DFT results

r2SCAN+rVV10 gives Rh2B3 (P63/mmc) a volume of 9.7 Å³/atom.
r2SCAN+D3(BJ) gives C14H12F12I2N2 (#2) (pressure: 2 GPa) a volume of 10.4 Å³/atom. In the lab, C14H12F12I2N2 (P-1) at ambient pressure shows a volume of 12.08 Å³/atom (90 K, diffraction).
HSE06 hybrid DFT gives GaNi8 (#139) (remark: doubtful: the cell isn't fully relaxed) a volume of 11.2 Å³/atom.
optPBE-vdW predicts that Al8Cu3PtRu4 (#38) has a volume of 13.7 Å³/atom.
MACE-MPA-0 (machine-learned potential) predicts that As2Ga3InN2 (#6) has a volume of 17.9 Å³/atom.
PET-OMat-S (machine-learned potential) gives Cr4Mn2CAs (P-3m1) a volume of 11.4 Å³/atom.
DFT (PBEsol) predicts that AgCsF3 (#140) has a volume of 17.1 Å³/atom. Experimentally, it has a volume of 17.94 Å³/atom (diffraction).
HSE06 hybrid DFT predicts that AuNiPdZn3 (#139) (ε_biax = +1.5% in the (110) plane) has a volume of 14.2 Å³/atom.
PET-OMat-S (machine-learned potential) gives NiTi (P31m) (at 4 GPa) a volume of 13.2 Å³/atom. In the lab, NiTi (P21/m) at ambient pressure shows a volume of 13.69 Å³/atom (diffraction).
N12 gives Pd6PbSb (P4/mmm) a volume of 16.4 Å³/atom.
DFT (PBEsol) predicts that Al5GaNP5 (#156) has a volume of 18.7 Å³/atom.
DFT (PBEsol) gives Co6FeGa3 (#11) (+1.5% strain applied along the [100] axis) a volume of 11.3 Å³/atom.
HISS predicts that CuHfIr (#63) has a volume of 16.1 Å³/atom.
SevenNet-l3i5 (machine-learned potential) gives MgHg5Te6 (R32) a volume of 36.5 Å³/atom.
r2SCAN meta-GGA predicts that Cs2TlCl5 (I4mm) (-1.5% uniaxial strain along [110]) has a volume of 36.8 Å³/atom. Experimentally, unstrained Cs2TlCl5 (Pnma) has a volume of 32.49 Å³/atom (diffraction).
r2SCAN meta-GGA gives Ag2BeGeSe4 (#42) a volume of 23.0 Å³/atom.
DFT (PBEsol) gives RuO2 (P42/mnm) (-2% biaxial strain in the (001) plane) a volume of 10.0 Å³/atom. When unstrained RuO2 (P42/mnm) is measured, the volume is 10.46 Å³/atom (diffraction).
DFT-LDA predicts that FeGa3Rh2 (#123) has a volume of 12.5 Å³/atom.
r2SCAN meta-GGA gives CdCrSi4O10 (P4/ncc) a volume of 12.7 Å³/atom.
r2SCAN meta-GGA gives Ge2O6PbSr (#225) a volume of 11.2 Å³/atom.
MACE-MPA-0 (machine-learned potential) predicts that AlCo4Mn3 (#65) (ε_biax = +0.75% in the (001) plane) has a volume of 11.9 Å³/atom.
HISS gives AsNi2Pd2Sb (#99) a volume of 14.8 Å³/atom.
LAK predicts that N2OTaY (#99) has a volume of 14.5 Å³/atom.
DFT (PBEsol) predicts that CrMo2NPd (#123) has a volume of 12.6 Å³/atom.
r2SCAN+D3(BJ) predicts that C10H12N2O8S2 (#2) (ε_biax = +1% in the (001) plane) has a volume of 10.2 Å³/atom. Experimentally, unstrained C10H12N2O8S2 (P-1) has a volume of 10.53 Å³/atom (diffraction).
MS-PBEl gives Cs2I6LiY (#225) (+2% strain applied along the [110] axis) a volume of 46.8 Å³/atom.
DFT (PBEsol) predicts that AlMg4Se5 (#139) has a volume of 20.1 Å³/atom.
HISS gives Fe5Mn4Si3 (#44) a volume of 13.5 Å³/atom.
r2SCAN meta-GGA predicts that WCu5 (Amm2) (-3% biaxial strain in the (100) plane) has a volume of 11.9 Å³/atom.
MACE-MPA-0 (machine-learned potential) predicts that AlMoRu (#187) has a volume of 14.7 Å³/atom.
HSE06 hybrid DFT gives Ta2W3Mo2 (R-3m) a volume of 16.2 Å³/atom.
MACE-MPA-0 (machine-learned potential) gives OP2Yb4 (#139) a volume of 21.0 Å³/atom.